DFT (r2SCAN) run on Sn5RhCa (P4/mmm, No. 123) finished: formation energy = -0.34 eV/atom
evGW0@r2SCAN run on CuPt-ordered GaAlAs2 (R3m), +1.5% biaxial strain in the (0001) plane finished: calculated smallest direct gap = 1.633 eV
r2SCAN-L run on SnCuS3 (R-3, No. 148), uniaxial [0001] strain of -0.75% finished: density of states within about 0.2 eV of the Fermi level = 0.719 states/eV per atom
DFT-PBEsol run on Cu2NaKSe2 (P-3m1, No. 164) finished: bulk modulus = 42 GPa
DFT (r2SCAN) run on NbSc2KO6 (R3, No. 146) (remark: doubtful) finished: hole mass (harmonic mean over directions) = 2.004 m_e
DFT (r2SCAN) run on In2ScLaO6 (R-3, No. 148) (remark: without LO-TO splitting) finished: highest zone-center phonon frequency = 591 cm-1
TASK run on Cd2Mg2SeTe3 (Amm2, No. 38) finished: hole mass (harmonic mean over directions) = 0.456 m_e
optPBE-vdW run on MoTa7 (Cmmm, No. 65), (010) biaxial strain, ε∥ = -2.4%, ε⊥ = 0 finished: calculated band gap = 0.00 eV
PET-MAD-S 1.6 (machine-learned potential) run on Zn2Hg4Se5Te (P3m1), +1% biaxial strain in the (10-10) plane (remark: without LO-TO splitting) finished: highest zone-center phonon frequency = 215 cm-1
G0W0+BSE run on SrO2 (Cmcm, No. 63), uniaxial [001] strain of +0.75% finished: binding energy of the lowest direct exciton = 2.518 eV, refractive index at 589 nm with excitons = 1.655
DFT (r2SCAN) run on wurtzite GaAs (P63mc), +1.5% biaxial strain in the (11-20) plane finished: volume = 23.3 Å³/atom; vs expt.: unstrained GaAs (F-43m): volume 22.59 Å³/atom (diffraction)
hybrid DFT (HSE06) run on Li4Pt2Ba (I4/mmm, No. 139) finished: formation energy = -0.38 eV/atom